- monoclinic NbTa<sub>2</sub>N<sub>3</sub> (Cm, no. 8), -2% equibiaxial strain in (001): DFT (PBEsol) unit-cell edge length a 7.504 angstrom, b-axis lattice constant 2.870 angstrom, lattice parameter c 5.890 angstrom, density 13.28 g/cm3, mean NN distance 2.172 angstrom, shortest center-to-vertex distance in the Ta coordination polyhedron 2.168 angstrom
- orthorhombic tridymite (SiO<sub>2</sub>) (C222<sub>1</sub>, no. 20), +1.5% [010] uniaxial strain: DFT (PBEsol) unit-cell edge length a 4.998 angstrom, b-axis lattice constant 8.973 angstrom, density 2.146 g/cm3, mean NN distance 1.614 angstrom, shortest center-to-vertex distance in the Si coordination polyhedron 1.609 angstrom, longest Si–X distance (X = first-shell neighbor) 1.620 angstrom [experimental value: SiO2 (C2221): a = 5.034, b = 8.755, c = 8.212 Å (diffraction, on the paper's own axes); unstrained SiO2 (α-tridymite, C2221): density = 2.26 g/cm³]
- TaVO5 (Pm), at 6 GPa: DFT (PBE) unit-cell edge length a 3.756 angstrom, b-axis lattice constant 3.598 angstrom, lattice parameter c 6.234 angstrom, density 6.179 g/cm3, mean NN distance 1.823 angstrom, shortest center-to-vertex distance in the Ta coordination polyhedron 1.907 angstrom
- Ge5C (P3m1): DFT (PBEsol) unit-cell edge length a 3.767 angstrom, lattice parameter c 9.326 angstrom, density 5.437 g/cm3, mean NN distance 2.222 angstrom
- rock-salt ZrN: DFT (PBEsol) unit-cell edge length a 4.544 angstrom, density 7.449 g/cm3, mean NN distance 2.272 angstrom [experimental value: a = 4.578 Å (fcc), density = 7.09 g/cm³ (cubic, 298 K)]
- TaTi2Al6 (C222), at 20 GPa: r2SCAN meta-GGA unit-cell edge length a 4.738 angstrom, b-axis lattice constant 8.185 angstrom, lattice parameter c 6.732 angstrom, density 5.579 g/cm3, mean NN distance 2.610 angstrom, shortest center-to-vertex distance in the Ta coordination polyhedron 2.631 angstrom
- Bi2RuFeO6 (R3): DFT (PBE) (remark: not the ground state) unit-cell edge length a 5.663 angstrom, lattice parameter c 13.86 angstrom, density 8.683 g/cm3, mean NN distance 2.085 angstrom, shortest center-to-vertex distance in the Fe coordination polyhedron 1.980 angstrom, longest Fe–X distance (X = first-shell neighbor) 2.185 angstrom
- trigonal Ga<sub>6</sub>N<sub>5</sub>P (P3m1, no. 156): DFT (PBEsol) unit-cell edge length a 3.273 angstrom, lattice parameter c 16.29 angstrom, density 5.706 g/cm3, mean NN distance 1.979 angstrom, shortest center-to-vertex distance in the Ga coordination polyhedron 1.940 angstrom, longest Ga–X distance (X = first-shell neighbor) 1.985 angstrom
- orthorhombic NiCoSi<sub>2</sub> (Pmm2, no. 25), -1% [001] uniaxial strain: DFT (PBEsol) unit-cell edge length a 2.875 angstrom, b-axis lattice constant 3.300 angstrom, lattice parameter c 4.658 angstrom, density 6.530 g/cm3, mean NN distance 2.322 angstrom, shortest center-to-vertex distance in the Co coordination polyhedron 2.316 angstrom
- monoclinic AlGa<sub>3</sub>P<sub>3</sub>As (Cm, no. 8), +3% equibiaxial strain in (010): DFT (PBEsol) unit-cell edge length a 13.28 angstrom, b-axis lattice constant 3.831 angstrom, lattice parameter c 6.939 angstrom, density 3.859 g/cm3, mean NN distance 2.395 angstrom, shortest center-to-vertex distance in the Al coordination polyhedron 2.392 angstrom
- orthorhombic ordered InAs<sub>0.25</sub>Sb<sub>0.75</sub> (Amm2, no. 38): r2SCAN meta-GGA unit-cell edge length a 4.560 angstrom, b-axis lattice constant 9.127 angstrom, lattice parameter c 12.89 angstrom, density 5.567 g/cm3, mean NN distance 2.748 angstrom
- tetragonal NbTiAlO<sub>6</sub> (P4<sub>2</sub>nm, no. 102), +3% [110] uniaxial strain: DFT (PBEsol) unit-cell edge length a 4.650 angstrom, lattice parameter c 8.759 angstrom, density 4.626 g/cm3, mean NN distance 1.928 angstrom, shortest center-to-vertex distance in the O coordination polyhedron 1.883 angstrom, longest O–X distance (X = first-shell neighbor) 2.046 angstrom
- rhombohedral Si<sub>2</sub>CGe (R3m, no. 160), -1% equibiaxial strain in (0001): DFT (PBE) unit-cell edge length a 3.424 angstrom, lattice parameter c 17.99 angstrom, density 3.842 g/cm3, mean NN distance 2.041 angstrom, shortest center-to-vertex distance in the C coordination polyhedron 1.913 angstrom, longest C–X distance (X = first-shell neighbor) 2.048 angstrom
- ordered Sn<sub>0.5</sub>Ge<sub>0.5</sub>Se, 2D slab: rev-vdW-DF2 unit-cell edge length a 4.056 angstrom, b-axis lattice constant 4.444 angstrom, mean NN distance 2.633 angstrom, vertical height h between the lowest and highest atoms 8.432 angstrom
- rhombohedral ZnGaInO<sub>4</sub> (R3m, no. 160), +1.6% equibiaxial strain in (0001): DFT (PBE) unit-cell edge length a 3.410 angstrom, lattice parameter c 25.71 angstrom, density 6.040 g/cm3, mean NN distance 2.014 angstrom, shortest center-to-vertex distance in the Zn coordination polyhedron 2.000 angstrom, longest Zn–X distance (X = first-shell neighbor) 2.038 angstrom [experimental value: ZnGaInO4 (amorphous): density = 5.9 g/cm³ (film, X-ray reflectivity)]
- Ga8As5Sb3 (Cm), +0.5% uniaxial strain along [001]: DFT (PBE) unit-cell edge length a 13.89 angstrom, b-axis lattice constant 4.190 angstrom, lattice parameter c 14.59 angstrom, density 5.153 g/cm3, mean NN distance 2.526 angstrom, shortest center-to-vertex distance in the As coordination polyhedron 2.472 angstrom
- trigonal Ti<sub>2</sub>Si<sub>3</sub>C<sub>5</sub> (P3m1, no. 156), +1% [0001] uniaxial strain: DFT (PBEsol) unit-cell edge length a 3.161 angstrom, lattice parameter c 13.15 angstrom, density 3.505 g/cm3, mean NN distance 1.925 angstrom, shortest center-to-vertex distance in the Si coordination polyhedron 1.873 angstrom, longest Si–X distance (X = first-shell neighbor) 1.926 angstrom
- SrV2P4O14 (P-1), +1.5% uniaxial strain along [010]: DFT (PBEsol) unit-cell edge length a 4.803 angstrom, b-axis lattice constant 7.230 angstrom, lattice parameter c 7.764 angstrom, density 3.473 g/cm3, mean NN distance 1.618 angstrom, shortest center-to-vertex distance in the V coordination polyhedron 1.929 angstrom
- monoclinic SnGeSi (Cm, no. 8), +1.6% equibiaxial strain in (100): DFT (PBE) unit-cell edge length a 15.54 angstrom, b-axis lattice constant 4.233 angstrom, lattice parameter c 10.24 angstrom, density 4.509 g/cm3, mean NN distance 2.532 angstrom, shortest center-to-vertex distance in the Sn coordination polyhedron 2.597 angstrom
- K2MnSe2O7 (P-421m): PBE+U unit-cell edge length a 8.979 angstrom, lattice parameter c 5.587 angstrom
- orthorhombic VMo<sub>3</sub>S<sub>8</sub> (Imm2, no. 44), +1.5% [001] uniaxial strain: PBE+D3(BJ) unit-cell edge length a 3.137 angstrom, b-axis lattice constant 23.67 angstrom, lattice parameter c 5.538 angstrom, density 4.808 g/cm3, mean NN distance 2.376 angstrom, shortest center-to-vertex distance in the S coordination polyhedron 2.338 angstrom
- orthorhombic Al<sub>2</sub>In<sub>2</sub>AsSb<sub>3</sub> (Imm2, no. 44): r2SCAN meta-GGA unit-cell edge length a 5.695 angstrom, b-axis lattice constant 5.795 angstrom, lattice parameter c 12.13 angstrom, density 6.003 g/cm3, mean NN distance 2.751 angstrom, shortest center-to-vertex distance in the Sb coordination polyhedron 2.768 angstrom
- trigonal ordered Sn<sub>0.5</sub>Si<sub>0.5</sub>C (P3m1, no. 156): DFT (PBEsol) unit-cell edge length a 3.313 angstrom, lattice parameter c 5.485 angstrom, density 5.441 g/cm3, mean NN distance 1.953 angstrom
- orthorhombic Ti<sub>3</sub>CN<sub>2</sub> (Immm, no. 71), +1.2% equibiaxial strain in (010): r2SCAN meta-GGA unit-cell edge length a 3.053 angstrom, b-axis lattice constant 4.240 angstrom, lattice parameter c 9.186 angstrom, density 5.127 g/cm3, mean NN distance 2.120 angstrom, shortest center-to-vertex distance in the C coordination polyhedron 2.120 angstrom
- tetragonal ordered Sn<sub>0.5</sub>Ge<sub>0.5</sub>C<sub>3</sub> (P-42m, no. 111), under 6 GPa pressure: DFT (PBEsol) unit-cell edge length a 4.068 angstrom, lattice parameter c 4.405 angstrom, density 6.001 g/cm3, mean NN distance 1.742 angstrom, average distance from the C site to its 4 nearest neighbors 1.770 angstrom
- η-Sn<sub>4</sub>Au (Ccce, no. 68), -3.6% equibiaxial strain in (100): DFT (PBE) unit-cell edge length a 6.960 angstrom, b-axis lattice constant 11.55 angstrom, lattice parameter c 6.328 angstrom, density 8.768 g/cm3, mean NN distance 2.862 angstrom, shortest center-to-vertex distance in the Sn coordination polyhedron 2.862 angstrom [experimental value: Sn4Au (Ccce): a = 6.516 Å (298 K, Bond X-ray diffractometry, on the paper's own axes); unstrained Sn4Au (Aea2): density = 8.931 g/cm³ (297.8 K, specific gravity of alloy at this composition)]
- TiVZn6 (P4/mmm), +0.5% uniaxial strain along [110]: DFT (PBE) unit-cell edge length a 3.886 angstrom, lattice parameter c 7.708 angstrom, density 7.007 g/cm3, mean NN distance 2.714 angstrom, shortest center-to-vertex distance in the V coordination polyhedron 2.705 angstrom, longest V–X distance (X = first-shell neighbor) 2.754 angstrom
- orthorhombic Fe<sub>10</sub>Mo<sub>2</sub>Lu (Immm, no. 71): DFT (PBE) unit-cell edge length a 4.713 angstrom, b-axis lattice constant 8.466 angstrom, lattice parameter c 8.524 angstrom
- beta1-ZnNi, +0.5% [110] uniaxial strain: DFT (PBE) unit-cell edge length a 2.723 angstrom, lattice parameter c 3.267 angstrom, density 8.504 g/cm3, mean NN distance 2.522 angstrom, shortest center-to-vertex distance in the Zn coordination polyhedron 2.522 angstrom, longest Zn–X distance (X = first-shell neighbor) 2.723 angstrom [experimental value: unstrained ZnNi (tetragonal, P4/mmm): a = 2.751, c = 3.211 Å]
- tetragonal Ti<sub>2</sub>HfSr<sub>3</sub>O<sub>9</sub> (P4/mmm, no. 123), +0.8% equibiaxial strain in (110): r2SCAN meta-GGA unit-cell edge length a 4.000 angstrom, lattice parameter c 11.99 angstrom, density 5.897 g/cm3, mean NN distance 2.137 angstrom, shortest center-to-vertex distance in the Ti coordination polyhedron 1.938 angstrom, longest Ti–X distance (X = first-shell neighbor) 2.000 angstrom
- W4SeS7 (Cm), -2% biaxial strain in the (100) plane: r2SCAN+D3(BJ) unit-cell edge length a 25.77 angstrom, b-axis lattice constant 3.120 angstrom, lattice parameter c 5.401 angstrom, density 8.122 g/cm3, mean NN distance 2.401 angstrom, shortest center-to-vertex distance in the Se coordination polyhedron 2.511 angstrom
- orthorhombic TiSi<sub>2</sub>O<sub>6</sub> (C222, no. 21), -1% [100] uniaxial strain: DFT (PBEsol) unit-cell edge length a 5.102 angstrom, b-axis lattice constant 9.443 angstrom, lattice parameter c 5.852 angstrom, density 2.356 g/cm3, mean NN distance 1.641 angstrom, shortest center-to-vertex distance in the Si coordination polyhedron 1.616 angstrom